Crystal	Space group	System	measured	Method	Calculated minimum direct energy gap [eV]
Rb3OI	P63/mmc	-	-	HSE	2.051
gallium sesquisulfide	Cmc2$_1$	two-dimensional structure, layer number N = 1	bulk Ga2S3 (Cc): band gap 2.8 eV	rVV10	1.538
(110) AgCs$_2$F$_6$Rh surface	Fm$\bar{3}$m	12.4 Å thick	-	HSE	3.062
(100) InN$_3$ScY surface	P4/nmm	6.6 Å thick	-	HSE	1.501
(11$\bar{2}$0) CaSn$_2$Te$_3$ surface	P$\bar{3}$m1	4.5 Å thick	-	HSE	2.355
Sn5Ge3O8	Pmm2	sheet, 1 layer	-	GW (G0W0@r2SCAN)	2.515
Rb2PdH2	I4/mmm	(001) surface, 12.7 Å film	-	r2SCAN+rVV10+SOC	1.571
C$_2$FKO$_6$Pb$_2$	P6$_3$/mmc	two-dimensional structure, 2 layers thick	bulk C2FKO6Pb2 (P63/mmc): band gap 3.9 eV (UV-vis absorption edge)	TASK	4.462
S$_4$SnTe	C2/m	-	-	HSE12	1.873
(001) PPdSc surface	Pnma	3.7 Å thick	-	r²SCAN	0.426
(110) Ba$_2$CdO$_6$Te surface	Fm$\bar{3}$m	5.9 Å thick	bulk Ba2CdO6Te (I4/m): band gap 3.3 eV (powder, diffuse reflectance)	HSE	2.448
CsLiPbSe2	C2/m	-	-	HSE	2.279